ZrP2O6F2, sheet / TM / theoretical widest band gap in the vicinity of the Fermi level: 4.417 eV / theoretical E$_{LUMO}$ − E$_{HOMO}$: 4.417 eV
Zr3S4Te2 (P3m1), neutral Zr vacancy (site 3 of 3), 36-atom cell / r²SCAN+D3(BJ) (remark: doubtful: the cell, or its vacuum, may be too small for this result) / D(E) averaged from about 0.4 eV below to about 0.4 eV above E$_F$: 0.225 states/eV per atom
Sc$_2$Ba$_3$Sb$_4$ (C2/m), neutral Ba-site vacancy (12-fold site), 36-atom simulation cell, with respect to the elemental phases / r²SCAN+D3(BJ) (remark: doubtful: it includes the strain energy of another functional's geometry) / formation energy E$_f$: 3.79 eV
Sb$_3$AsTe$_3$ (C2/m) / r²SCAN+D3(BJ)+SOC / D(E) averaged from about 0.4 eV below to about 0.4 eV above E$_F$: 0.129 states/eV per atom
Pd$_6$LuNaO$_8$ (Pm$\bar{3}$), neutral O-site vacancy, supercell of 32 atoms / r2SCAN meta-GGA / mean outward relaxation of the nearest neighbours around the defect: -0.216 angstrom / largest displacement of a host atom: 0.219 angstrom
AlZn$_2$SrSi(100) (I4mm), thickness t = 4.2 Å / HSE06 hybrid DFT (remark: doubtful: it includes the strain energy of another functional's geometry) / surface energy σ: 0.93 J/m^2
Bi$_2$Sb$_2$S$_3$Te$_3$, neutral Te-site vacancy (6-fold site) in a sheet, supercell of 20 atoms / HSE06 hybrid DFT / electron affinity (EA): 4.61 eV
Sc$_6$GeS$_5$ (C2/m), substitutional Se on the S site (site 3 of 3), 1 of 20 replaced / MACE-MPA-0 (machine-learned potential) / substitutional energy: 0.59 eV
MgHg2ZnS4 (R3m), (11-20) surface, 4.0 Å film / DFT (PBEsol) / surface energy σ: 0.26 J/m^2
InAu$_4$Sc$_2$Mg(11$\bar{2}$0) (R$\bar{3}$m), thickness t = 9.4 Å / AM05 / theoretical band gap E$_g$: 0.00 eV
CdSe (P4$_2$/mnm) / r2SCAN meta-GGA / volume per atom: 30.4 A^3/atom; vs measured: CdSe (P63mc): volume 28.05 Å³/atom (diffraction)
Pt$_{12}$WMo$_2$ (I4/m) / EAM (force field) / bulk elastic modulus: 234 GPa
AuCo$_2$V$_2$(100) (P4/mbm), thickness t = 13.6 Å / DFT (PBEsol) (remark: doubtful: the cells may be in different spin or electronic states, so their differences needn't come from the stated change) / vacuum work function: 4.29 eV
Al$_2$InP$_2$Sb (I$\bar{4}$m2) / sX-LDA / theoretical min. direct gap: 1.158 eV
PbCs$_2$O$_2$ (P$\bar{1}$), substitutional K on the Cs site (site 3 of 4), 1 of 16 replaced / PET-OMat-S (machine-learned potential) / substitutional energy: 0.02 eV
InPtRhHf (I$\bar{4}$m2) / MACE-MPA-0 (machine-learned potential) (remark: without LO-TO splitting) / maximum zone-center phonon frequency (no LO-TO splitting): 171 cm-1